Computed values

When CdZnS2 [No. 156] (ε_[0001] = -1%, uniaxial) is calculated with PBEsol, the calculated lowest direct bandgap is 1.360 eV.
When 4H-SiC [P63mc] (+1% biaxial strain in the (0001) plane) is calculated with SCAN, the harmonic average of the effective mass of holes over crystal directions is 0.580 m₀. Experimentally, unstrained SiC (4H, P63mc) has a hole mass of 1 m_e (density-of-states).
We ran PBE+U on CsRb2NiF5 [No. 127] and found that its V/N is 21.0 Å^3/atom.
When tetragonal BaTiO3 [P4mm] (+0.75% biaxial strain in the (100) plane) is calculated with PBEsol, the calculated bandgap energy is 1.81 eV. Experimentally, unstrained BaTiO3 (P4mm) has a band gap of 3.2 eV.
We ran PBE on AlSb [F-43m] (+3% biaxial strain in the (110) plane) and found that its harmonic average of the effective mass of holes over crystal directions is 0.129 m₀, its total energy per atom referenced to zero strain is 17.23 meV atom⁻¹ and its avg. in-plane stress (+ = tension) is 2.920 GPa. Experiment gives unstrained AlSb (F-43m) a hole mass of 0.4 m_e.
We ran PBE0@PBE on GaAlN2 [P3m1] and found that its calculated lowest direct bandgap is 4.773 eV.
When rutile vanadium dioxide [No. 136] is calculated with PBE, the V/N is 10.0 Å^3/atom. As measured, VO2 (P42/mnm) has a volume of 9.77 Å³/atom (diffraction).
We ran PBEsol on SrAg4PSb [R3m] (-2% biaxial strain in the (0001) plane) and found that its perpendicular strain ε_⊥ along the (0001) normal is 1.760 %.
We ran HSE06 on an isolated sheet of gallium telluride and found that its calculated bandgap energy is 2.28 eV.
We ran PET-MAD-S 1.6 (machine-learned potential) on GaInB2N4 [P4/mmm] (remark: without LO-TO splitting) and found that its maximum zone-center phonon frequency (no LO-TO splitting) is 860 cm^-1.
We ran SevenNet-l3i5 (machine-learned potential) on Cu2MgSiO4 [No. 164] and found that its C44 is 24.57 GPa.
We ran PBEsol on Li4YNbO6 [No. 5] and found that its V/N is 10.1 Å^3/atom.
We ran HSE06@PBE on CsLiS2 [No. 156] and found that its calculated bandgap energy is 1.99 eV.
We ran PBE+D3(BJ) on rhombohedral bismuth selenide ((0001) plane strained biaxially by +1%) and found that its unit cell dimension a is 4.187 Å, its c-axis length is 28.11 Å, its volumetric mass density is 7.647 g/cc, its average distance from each atom to its closest neighbor is 2.914 Å, its distance from bismuth to the closest atom in its first coordination shell is 2.873 Å and its d_max from Bi to its first coordination shell is 3.077 Å. Measurements on unstrained Bi2Se3 (R-3m) find a = 4.14, c = 28.59 Å. Measurements on unstrained Bi2Se3 (paraguanajuatite, R-3m) find a density of 7.68 g/cm³ (single crystal).
We ran rev-vdW-DF2 on MgPb3O4 [No. 99] and found that its harmonic average of the effective mass of holes over crystal directions is 2.010 m₀.
When rock-salt NbC [Fm-3m] is calculated with AM05 (remark: without LO-TO splitting), the maximum zone-center phonon frequency (no LO-TO splitting) is 546 cm^-1. In the lab, it shows a zone-centre TO phonon of 17 THz (zone-centre optical mode, TO and LO not distinguished).